* ordered CdSe0.5S0.5 (P-4m2): DFT-r2SCAN ΔH_f -0.78 eV per atom
* Y6FeSb2 (P-62m): DFT-r2SCAN average vacancy-set energy 1.44 eV
* NbMo2O8 (C2/m), (001) surface: r2SCAN+rVV10 E_surf 0.27 J/m²
* ordered Sr0.5Ca0.5CO3 (P2_1/m): G0W0 with spin-orbit coupling calculated bandgap energy 8.08 eV
* ordered BeSn0.5Si0.5P2 (I-4): DFT-r2SCAN hydrogenic donor binding energy 41.2 meV, donor Bohr radius 15.8 Å, static relative permittivity ε_r screening a point charge 11.0
* KLi2As (Pmmn): DFT-r2SCAN electronic part of the relative permittivity at the r²SCAN level 5.39
* MnCr2O8 (C2/m): r2SCAN+rVV10 average volume per atom 12.2 Å³ per atom
* MnCo2Ga4 (P4/mmm), (112) surface: DFT-r2SCAN (remark: on (112), nearest to Co) E_a(H2(g) dissociative adsorption, r2SCAN) 0.02 eV
* Li2AlBO4 (I-4): DFT-r2SCAN average volume per atom 8.6 Å³ per atom; vs measured: Li2AlBO4 (P21/c): volume = 10.18 Å³/atom (293 K, diffraction)
* Sc5Ga2Sb2 (Cmce): DFT-r2SCAN calculated bandgap energy 0.00 eV
* Ca3SeO6 (R-3): DFT-HSE06 calculated bandgap energy 4.98 eV
* V6Si5 (Ibam), (110) surface: DFT-r2SCAN E_surf 2.40 J/m²
* TlCuTe (P4/nmm): r2SCAN+rVV10 calculated bandgap energy 0.00 eV
* neodymium disilicate (Nd2Si2O7) (P2_1/c): a search for hops corrected in HSE06 (with a learned potential, which alone relaxed some or all structures) HSE06 diffusion barrier for interstitial hydrogen along the most favourable path 1.207 eV
* SnGeTe2 (Pm), As on Te's site: a hydrogen-like model (on r2SCAN+rVV10's band mass) (remark: a hydrogen-like estimate) acceptor ionization energy ΔE_A from the valence band edge 0.00 eV, deepest defect energy level (above the VBM or below the CBM, whichever is closer) 0.00 eV
* fluorite-type MgF2 (Fm-3m): DFT-r2SCAN average volume per atom 9.9 Å³ per atom; vs measured: MgF2 (P42/mnm): volume = 10.73 Å³/atom (diffraction)
* Ag3SeF2 (P2_1/c): r2SCAN+rVV10 total magnetic moment per atom 0.00 μB/atom
* nickel tungstate (NiWO4) (P2/c), neutral vacancy on the Ni sublattice (V_Ni), nickel-rich environment: r2SCAN+U formation energy 5.55 eV
* Ta2V3Si (P63/mmc), (10-10) surface: DFT-r2SCAN electron work function 4.39 eV
* YCu6Si2 (P4/mmm), (112) surface: PET-MAD, on structures that it relaxed and DFT didn't (remark: on (112), O next to Y, H to Si) E_ads(dissociated H2O, adjacent fragments, MLIP//MLIP) -1.13 eV
* Mg2ZnTe3 (Cc): the study of doping limits (r2SCAN, against HSE06's band edges) n-type doping limit (E_CBM − E_F) 0.36 eV, p-type pinning level E_pin − E_VBM 0.02 eV, larger of the doping-limit offsets E_C − E_lim(n) and E_lim(p) − E_V 0.36 eV
* BaCa2Si3O9 (P-1): DFT-HSE06 average volume per atom 13.4 Å³ per atom; vs measured: volume = 13.27 Å³/atom (diffraction)
* holmium oxytelluride (Ho2O2Te) (I4/mmm): HSE06+D3 ρ 9.06 g/cm3, formation energy with respect to competing phases -155 meV per atom
* NdNb2O6F (Imma), (110) surface: r2SCAN+rVV10 (remark: the crystal distorts in a learned potential; 4f levels left out) EA (semi-local DFT) 4.06 eV, ionisation energy I at the semilocal level 7.02 eV